monoclinic Sr2Nb2O7 (strontium pyroniobate) (space group C2/m) by PBEsol -> formation energy per atom -2.94 eV per atom
rhombohedral CsRbAuCl (space group R3m), (11-20) slab, 14.4 Å film by MS0 -> calculated minimum vertical band gap 3.046 eV
monoclinic Si4CGe3 (space group C2), neutral Cu interstitial, 64-atom cell by HSE06 -> calculated largest eigenvalue gap in the neighborhood of the Fermi level 0.807 eV, calculated HOMO-LUMO gap 0.000 eV
trigonal Nb2W3Mo4 (space group P-3m1), (11-20) slab, 4.5 Å film by PBEsol -> surface energy γ 3.08 J m⁻²
MgO (space group Ibam) by DD-RSH-CAM -> calculated largest eigenvalue gap in the neighborhood of the Fermi level 7.075 eV, calculated HOMO-LUMO gap 7.075 eV; vs expt.: MgO (rock-salt, Fm-3m): band gap 7.8 eV (approximate)
monoclinic ZrTiTe4 (space group P2/m), neutral Zr antisite on the Ti site, 24-atom cell, from the pure elements by optB88-vdW (remark: doubtful: it includes the strain energy of another functional's geometry) -> formation enthalpy -0.56 eV
orthorhombic CaPdNiAl5 (space group Imm2), neutral Ni vacancy defect, 32-atom cell by r2SCAN -> DOS within ~0.4 eV of E_F 0.335 states/eV per atom
Mn2Fe2Co (space group R-3m) by MACE-MPA-0 (machine-learned potential) -> formation energy per atom 0.03 eV per atom
tetragonal Ti2RhPtCu2Al2 (space group P-4m2), neutral Cu vacancy defect (site 1 of 2), 32-atom cell, from the pure elements by vdW-DF-cx (remark: doubtful: it includes the strain energy of another functional's geometry) -> formation enthalpy 0.62 eV
chalcopyrite copper gallium selenide (space group I-42d) by PBEsol -> unit cell dimension a 5.590 Å, c 11.12 Å; vs expt.: a = 5.618 Å
monoclinic TaWSi4 (space group C2/m), neutral Si vacancy defect (next to 5 Si, 2 Ta and 3 W), 36-atom cell by PBEsol -> DOS within ~0.4 eV of E_F 0.328 states/eV per atom
orthorhombic CuInHfO4 (space group Pmc2_1), La substituting for Hf, 1 in 4 by HSE06 -> DOS within ~0.4 eV of E_F 0.110 states/eV per atom